First-principles data

With hybrid DFT (HSE06), we obtain for Li3LuO3 [Pm-3m] a computed Eg of 3.1 eV.
As measured, B2Fe4MnP (alloy, tetragonal Cr5B3 type, I4/mcm) has a saturation moment per atom of 0.9387 μB (5 K, SQUID magnetometry). With DFT (r2SCAN), we obtain for B2Fe4MnP [I4/mcm] a net spin moment of 1.4 μB/atom.
Calculations on AlLuO3 [R-3c] with hybrid DFT (HSE06) yield a computed Eg of 7.0 eV.
With r2SCAN+U, we obtain for CrLi2O8V3 [C2/m] a volumetric mass density of 4.07 g/cm3 and a formation energy ΔEcp relative to the most competing phases of 21 meV per atom.
Experimentally, MnO (Fm-3m) has a formation enthalpy of -385 kJ/mol (cubic, 298 K). With PBE+U, we obtain for rock-salt MnO [Fm-3m] a formation energy of -2.0 eV/atom.
With HSEsol, we obtain for BaMg2P2 [I4/mmm] a computed smallest direct gap of 1.85 eV, a volumetric mass density of 3.53 g/cm3 and a formation energy ΔEcp relative to the most competing phases of 34 meV per atom.
With DFT (r2SCAN), we obtain for Na4LiF5 [Immm] a volumetric mass density of 2.84 g/cm3, a formation energy ΔEcp relative to the most competing phases of 31 meV per atom and a cohesive energy of 3.99 eV/atom.
With hybrid DFT (HSE06), we obtain for Co2O2(SO4)·3H2O [Cc] a formation energy of -1.1 eV/atom.
Calculations on BiSm2 [I4/mmm] with DFT (r2SCAN) (remark: 4f moments left out) yield a largest atomic magnetic moment of 0.24 μB, a volume magnetization μ0M of 0.09 T, an abs((N_↑ − N_↓)/(N_↑ + N_↓)) at EF of 34 % and a min(E_non-FM) − EFM of 9 meV per magnetic atom.
With r2SCANh, we obtain for AlN2NaZn [P4_2/m] a net spin moment of 0.0 μB/atom.
When Cr2CuS4 (normal spinel, Fd-3m) is measured, the saturation moment per atom is 0.654 μB. Calculations on Cr2CuS4 [Pbam] with DFT (PBE) yield a largest atomic magnetic moment of 2.53 μB, a volume magnetization μ0M of 0.51 T, an abs((N_↑ − N_↓)/(N_↑ + N_↓)) at EF of 82 % and a min(E_non-FM) − EFM of 63 meV per magnetic atom.
Experimentally, Si2U3 (tetragonal, P4/mbm) has a density of 12.2 g/cm³ (X-ray density). Calculations on Si2U3 [P4/mbm] (spin polarisation off) with DFT (r2SCAN) yield a volumetric mass density of 13.03 g/cm3, a cohesive energy of 5.25 eV/atom and a density of states at the Fermi energy of 1.917 per eV per atom.